According to MACE-MPA-0 (machine-learned potential), Li2ZnOSe (P4/mmm, #123) (+1.2% uniaxial strain along [100]) (remark: without LO-TO splitting) has a highest zone-center phonon frequency of 501 cm-1.
According to DFT (PBE), Fe4PtNi3 (Cmmm, #65) (+1% uniaxial strain along [010]) has a density of states within about 0.2 eV of the Fermi level of 0.626 states/eV per atom, a spin polarisation near the Fermi level of -45.98 %, a largest spin moment on one atom of 2.722 μB, an energy relative to the unstrained cell of 0.773 meV/atom and a uniaxial stress, positive in tension of 2.024 GPa.
According to DFT (PBEsol), VHfCN (R3m, #160) has a formation energy of -1.15 eV/atom.
At the DFT (PBEsol) level, Al3V3P8 (P-6) shows a volume of 19.5 Å³/atom.
According to SevenNet-0 (machine-learned potential), NaAuCl2 (P4/mmm, #123) has an elastic constant C11 of 38.42 GPa, an elastic constant C12 of 29.53 GPa, an elastic constant C13 of 32.17 GPa, an elastic constant C33 of 76.92 GPa and an elastic constant C44 of 6.47 GPa.
According to DFT-LDA, WTi2VSe8 (Cmm2, #35) has a volume of 20.7 Å³/atom.
At the PBE+rVV10L level, TaAsF (P3m1, #156) (on the lattice of TaPF) shows a density of states within about 0.2 eV of the Fermi level of 0.733 states/eV per atom and a mean Fermi velocity of 3.361 10⁵ m/s.
According to SevenNet-0 (machine-learned potential), Sn3Ge3Si4 (Imm2, #44) has a volume of 25.3 Å³/atom.
At the DFT (PBEsol) level, TaNbAl6 (Cmmm, #65) shows a longest distance from Al to its first shell of neighbours of 2.866 Å.
At the r²SCAN+rVV10 level, ZrSSe (P-3m1, #164) shows a calculated smallest direct gap of 1.525 eV.
At the GW (G₀W₀@PBE) level, B3 AlP shows a calculated band gap of 2.37 eV. In experiments on AlP (F-43m), the band gap is 2.45 eV (300 K, indirect).
At the PET-OMat-S (machine-learned potential) level, MnFe2 (Fmmm) shows a bulk modulus of 168 GPa.
According to PET-OMAD-S (machine-learned potential), Ni3Sn2Sb2 (C2/m, #12) (+2% biaxial strain in the (100) plane) has an energy relative to the unstrained cell of 6.502 meV/atom and a mean in-plane stress, positive in tension of 2.851 GPa.
At the DFT (PBEsol) level, Cu3Au3Sn2 (P-6m2) shows a volume of 16.6 Å³/atom.
At the DFT (PBEsol) level, Si2CGe (I-42d, #122) (+1% biaxial strain in the (001) plane) shows a volume of 15.0 Å³/atom.
At the PET-OMat-S (machine-learned potential) level, Sr2VTaO6 (P4/mmm, #123) shows a volume of 13.0 Å³/atom.
According to DFT (PBE), Li2TaAsO6 (P4/m, #83) has a lowest optical phonon at the zone centre (negative if imaginary) of -209.9 cm⁻¹, a mean electronic relative permittivity of 5.076 and a long-wavelength refractive index (mean over directions) of 2.253.
At the DFT (PBEsol) level, Cd2V2O7 (C2/m) (-1.2% biaxial strain in the (001) plane) shows a mean electron effective mass of 1.51 m_e.
According to rigid-ion Morse (force field), Ruddlesden-Popper Sr2SnO4 (I4/mmm, #139) (+1.2% biaxial strain in the (100) plane) has an energy relative to the unstrained cell of 3.100 meV/atom and a mean in-plane stress, positive in tension of 2.686 GPa.
At the DFT-LDA level, rutile GeO2 (-0.8% uniaxial strain along [100]) shows a volume of 9.1 Å³/atom. Measurements on unstrained GeO2 (P42/mnm) find a volume of 9.22 Å³/atom (diffraction).
According to DFT (PBE), GeSi4 (C2/m, #12) (+2% uniaxial strain along [010]) has a mean electron effective mass of 0.30 m_e.
At the HSE06@PBE level, CaMgCd2Cl8 (P2/m, #10) shows a calculated band gap of 5.13 eV.
At the GW (G₀W₀@LDA) level, rock-salt CsBr (-1.5% biaxial strain in the (001) plane) shows a calculated smallest direct gap of 6.613 eV. As measured, unstrained CsBr (Pm-3m) has a band gap of 7.3 eV.
According to DFT (PBEsol), Al4As3Sb (Cm, #8) has a bulk modulus of 66 GPa.